Computed values

## C54 TiGe2
PBE results
atomic volume: 16 A^3/atom
lab value: volume 15.97 Å³/atom (diffraction)

## NbHfC2 in R-3m, #166, zirconium dopant on a niobium site, 1/7 substitution
r²SCAN results
unit-cell parameter a: 3.227 angstrom
c: 15.85 angstrom
average distance from the dopant site to its 6 nearest neighbors: 2.303 angstrom
lattice volume change on a per-atom basis: 1.096 %

## ordered Sn0.125Ge0.125Si0.75 in Cm, #8
r²SCANh results
calculated energy band gap: 1.0 eV

## Zr2CS MAX phase in P6_3/mmc, #194, neutral hydrogen interstitial, vs. pure elements, 32 atoms/cell
PET-OMAD-S (machine-learned potential) results
formation energy: 0.8 eV

## LaSbTe in P4/nmm, (100) surface, 6.6 Å film
PET-OMAD-S (machine-learned potential) results
surface energy σ: 0.8 J/m^2

## SiTe2 in P-3m1, #164, 2D sheet, N = 2 layers
PBE+D3(BJ) results
density of states within about 0.2 eV of the Fermi energy: 0.469 states/eV per atom

## Ru3LaSi2 in P6/mmm, #191
PBEsol results
density of states within about 0.4 eV of the Fermi energy: 0.827 states/eV per atom

## Zn3SSe2 in P3m1, #156, (11-20) face, 8.0 Å thin film
PET-MAD-S 1.6+D3(BJ) (machine-learned potential) results
surface energy σ: 0.6 J/m^2